Computed values

* CuO in Fm-3m: PBE volume per atom 10 Å3/atom; vs experiment: CuO (C2/c): volume 10.13 Å³/atom (diffraction)
* Sr3Zr3In2N2 in P-4m2, -1.2% biaxial strain in the (001) plane: PBEsol volume per atom 21 Å3/atom
* Al3InSc2N6 in Amm2, no. 38, +2% isotropic strain within the (001) plane: PBE volume per atom 11 Å3/atom
* ReMo2ZrS8 in P3m1, no. 156: PBE+D3(BJ) volume per atom 18 Å3/atom
* RuTiSr2O6 in I4/m, no. 87, [001] axis strained uniaxially by +3%: PBEsol volume per atom 12 Å3/atom
* Co3Cu4Pt in P3m1, +0.8% biaxial strain in the (0001) plane: EAM (force field) volume per atom 12 Å3/atom
* Mn3CuO2F6 in P2_1/c, no. 14: PBE+U volume per atom 12 Å3/atom
* TaLi2AsO6 in R3, no. 146: PET-OMat-S (machine-learned potential) volume per atom 10 Å3/atom
* Ga5InAs6 in Cm, no. 8: PBEsol volume per atom 24 Å3/atom
* MoSSe in P3m1, no. 156: PBE+D3(BJ) volume per atom 18 Å3/atom
* orthorhombic NiGe in Pnma, +1% biaxial strain in the (001) plane: PBEsol volume per atom 13 Å3/atom; vs experiment: unstrained NiGe (Pnma): volume 13.40 Å³/atom (diffraction)
* Ti2SnSrSe6 in P4/mmm, no. 123: PET-OMAD-S (machine-learned potential) volume per atom 24 Å3/atom
* Zn2HgCdSe4 in P3m1, no. 156, -1% isotropic strain within the (11-20) plane: RPBE volume per atom 28 Å3/atom
* C49-titanium disilicide: PET-MAD-S 1.6 (machine-learned potential) volume per atom 14 Å3/atom; vs experiment: TiSi2 (Fddd): volume 14.14 Å³/atom (diffraction)
* GeSi5 in Imm2, no. 44, 6 GPa: PET-OMat-S (machine-learned potential) volume per atom 20 Å3/atom
* sodium thioarsenate in P-42_1c, no. 114, -2.4% isotropic strain within the (100) plane: MACE-MPA-0 (machine-learned potential) volume per atom 22 Å3/atom
* delta-Ni3Sb: PBEsol volume per atom 12 Å3/atom; vs experiment: volume 13.02 Å³/atom (diffraction)
* In3PSb2 in I4/mmm, no. 139, 3 GPa: PET-MAD-S 1.6 (machine-learned potential) volume per atom 25 Å3/atom
* Na2KBiF6 in Fm-3m: PET-MAD-S 1.6 (machine-learned potential) volume per atom 21 Å3/atom
* sodium chromite in C2/m, no. 12: PBE volume per atom 10 Å3/atom
* Mn2SSe in P4mm, no. 99: rVV10 volume per atom 21 Å3/atom
* Si4GeC3 in P-43m, no. 215, [111] axis strained uniaxially by -1%: MACE-MPA-0 (machine-learned potential) volume per atom 13 Å3/atom
* Zn2Mg3O5 in R-3m, no. 166: MACE-MPA-0 (machine-learned potential) volume per atom 10 Å3/atom
* calcium nitride hydride in P-3m1, no. 164, [0001] axis strained uniaxially by -1%: PBEsol volume per atom 16 Å3/atom; vs experiment: unstrained Ca2NH (Fd-3m): volume 16.28 Å³/atom (293 K, diffraction)
* ZnCdLi2P2 in R3m, no. 160, +2% isotropic strain within the (0001) plane: PET-OMAD-S (machine-learned potential) volume per atom 17 Å3/atom
* NiAuPtFe in Pmmm, no. 47, 4 GPa: EAM (force field) volume per atom 13 Å3/atom
* TiZrSr2O6 in P4/mmm, no. 123: SevenNet-0 (machine-learned potential) volume per atom 14 Å3/atom
* TiZrTa2O8 in Pmm2, no. 25: PBEsol volume per atom 10 Å3/atom
* zirconia in P4_2/nmc, no. 137: LDA volume per atom 11 Å3/atom; vs experiment: volume 11.13 Å³/atom (diffraction)
* B2 MnNi, +1% isotropic strain within the (001) plane: PBE volume per atom 13 Å3/atom; vs experiment: unstrained MnNi (Pm-3m): volume 13.23 Å³/atom (diffraction)
* ZrHfS4 in R-3m, no. 166: PBEsol volume per atom 18 Å3/atom
* tetragonal calcium titanate in I4/mcm, no. 140, +2.4% isotropic strain within the (001) plane: SevenNet-l3i5 (machine-learned potential) volume per atom 12 Å3/atom; vs experiment: unstrained CaTiO3 (I4/mcm): volume 11.76 Å³/atom (298 K, diffraction)